Calculated properties

formula	symmetry	case	theory	remark	result	measured
Cr4MoN5	P-6m2	-	PBEsol	-	enthalpy of formation -0.68 eV atom⁻¹	-
tin(IV) bromide	P-43m	-	GW (G0W0 from PBE)	-	calculated E_g (direct) 4.098 eV	-
Ba2AgSb	Fm-3m	-0.5% biaxial strain in the (110) plane	PBE	-	theoretical density 5.793 g/cm^3; mean nearest-neighbour distance 3.597 Å; minimum distance from Sb to its nearest neighbors 3.599 Å; maximum first-shell Sb–neighbour separation r_max 3.616 Å; (110) out-of-plane strain 0.336 %	-
HfO6Sr2Ti	I4/m	-	MACE-MPA-0 (machine-learned potential)	without LO-TO splitting	highest optical phonon frequency at Γ 795 1/cm	-
AlGaPSb	I212121	-	PBE	-	calculated band-gap energy 0.42 eV	-
C3MoW2	P-6m2	-	PET-OMat-S (machine-learned potential)	without LO-TO splitting	highest optical phonon frequency at Γ 723 1/cm	-
CoNi3Si4	Pm	+3% uniaxial strain along [010], other dimensions held	GFN1-xTB (tight binding)	doubtful: it relaxed to a cell whose proportions differ from the given one's by over 8%	E_strain 5.073 meV atom⁻¹; uniaxial stress (tension positive) 3.882 GPa	-
CuKN2V	P-4m2	biaxial ε_∥ = -0.5%, (001) plane	PBEsol	-	density of states N(E) averaged over approximately E_F ± 0.2 eV 0.426 states/eV per atom; E_strain 0.580 meV atom⁻¹; mean in-plane stress (negative in compression) -1.080 GPa	-
HfO5W	Pm	-	rSCAN	-	calculated band-gap energy 0.79 eV	-
cubic germanium telluride	Fm-3m	-	LDA	-	Poisson's ratio (Hill) 0.189; longitudinal sound velocity v_l (polycrystalline) 4.370 km/s; v_t (polycrystal) 2.706 km/s; Debye temperature from elastic constants 300.0 K	GeTe (R3m): Poisson's ratio 0.27 (resonant ultrasound spectroscopy at room temperature), longitudinal speed of sound 3437 m/s, transverse speed of sound 1.74 km/s (polycrystal, 300 K, resonant ultrasound); GeTe (trigonal, distorted NaCl, R3m): Debye temperature 205 K (calorimetric, three-dimensional Debye fit, 50 K to room temperature)
C7Sn	P-43m	-	LAK	-	cell volume per atom 8.3 Å^3/atom	-
AlNbO4	P-4m2	at 10 GPa	PBEsol	-	cell volume per atom 9.3 Å^3/atom	-
C4Hf3Ti	Cmmm	-	PET-MAD-S 1.6 (machine-learned potential)	-	cell volume per atom 12.0 Å^3/atom	-
CuLaNdO4	I4mm	uniaxially strained by -1.6% along [110]	MACE-MPA-0 (machine-learned potential)	-	cell volume per atom 14.2 Å^3/atom	-
L12 MnNi3	-	-	PBEsol	-	density of states N(E) averaged over approximately E_F ± 0.2 eV 1.122 states/eV per atom; spin polarization near the Fermi level 10.19 %; Hill shear modulus 106.2 GPa; Hill-averaged Young's modulus 271.3 GPa; elastic constant C11 289.3 GPa; elastic constant C12 159.3 GPa	-
Al2GaP3	P3m1	-	r2SCAN+D3(BJ)	-	cell volume per atom 20.2 Å^3/atom	-